DFT results

Within PET-MAD-S 1.6 (machine-learned potential), zinc-blende ZnS [F-43m] is found to have a Hill-averaged shear modulus G$_H$ of 33.93 GPa, a polycrystalline Young's modulus (Hill) of 88.45 GPa, an elastic stiffness coefficient c$_{11}$ of 102.6 GPa, an elastic stiffness coefficient c$_{12}$ of 61.32 GPa and an elastic stiffness coefficient c$_{44}$ of 47.37 GPa. Measurements on ZnS (F-43m) find a shear modulus of 31.5 GPa (sphalerite, 298 K, isotropic average), a Young's modulus of 74.5 GPa (Cleartran grade), a C11 of 104.62 GPa (cubic, single crystal, 298 K, constant E), a C12 of 64.6 GPa (sphalerite, single crystal, 298 K) and a C44 of 46.1 GPa (at room temperature, on a single crystal).
Within PET-OMAD-S (machine-learned potential), ScNbVMo [Pm] (uniaxially strained by +0.75% along [100]) is found to have a mean atomic volume of 16 Å^3/atom.
MoAlB MAB phase [Cmcm] (at 10 GPa) was studied in DFT-r2SCAN, where its cell length a equals 3.163 Å, its lattice constant b equals 13.76 Å, its c-axis length equals 3.062 Å, its mass per unit volume equals 6.667 g/cm^3, its average nearest-neighbor distance equals 2.135 Å and its shortest Al nearest-neighbour distance equals 2.275 Å. When MoAlB (Cmcm) is measured, a = 3.199, b = 13.922, c = 3.094 Å (single crystal, 293 K, single-crystal diffraction, on the paper's own axes). When MoAlB (Cmcm) at ambient pressure is measured, the density is 6.373 g/cm³.
Within optB88-vdW, PtTe$_2$ [P-3m1] (remark: doubtful: it relaxed to a cell whose proportions differ from the given one's by over 8%) is found to have a lowest zone-centre optic mode frequency (negative when imaginary) of 108.5 cm⁻¹.
Within r²SCAN+rVV10, V$_3$S$_4$ [C2/m] (AFM, alternating (010) planes) is found to have a calculated energy gap of 0.0 eV.
δ-NbN was studied in AM05 (remark: doubtful), where its density of states within about 0.2 eV of the Fermi energy equals 0.432 states/eV per atom.
Within DFT (LDA), NbTa2CN2 [P-6m2] (on the lattice of NbW2CN2) is found to have a density of states within about 0.2 eV of the Fermi energy of 0.360 states/eV per atom.
NaLiO2 [P3m1] was studied in PBE+D3(BJ)-ATM, where its calculated energy gap equals 1.9 eV.
Ta$_2$NS [Amm2] (+2.4% [010] uniaxial strain, lateral dimensions fixed) was studied in DFT-PBEsol, where its density of states within about 0.4 eV of the Fermi energy equals 0.454 states/eV per atom, its energy relative to the unstrained structure equals 7.254 meV per atom and its stress along the uniaxial loading direction (positive for tension) equals 7.082 GPa.
ZnIn$_6$SnN$_8$ [P3m1] (lattice parameters set to ZnIn$_6$GeN$_8$ values) was studied in mBJ, where its calculated energy gap equals 0.5 eV.
2H-NbSe$_2$ was studied in GFN1-xTB (tight binding), where its mean atomic volume equals 18 Å^3/atom. Experiment gives NbSe2 (P63/mmc) a volume of 21.44 Å³/atom (diffraction).
Within GFN1-xTB (tight binding), SiGe [Pmc21] is found to have a mean atomic volume of 23 Å^3/atom.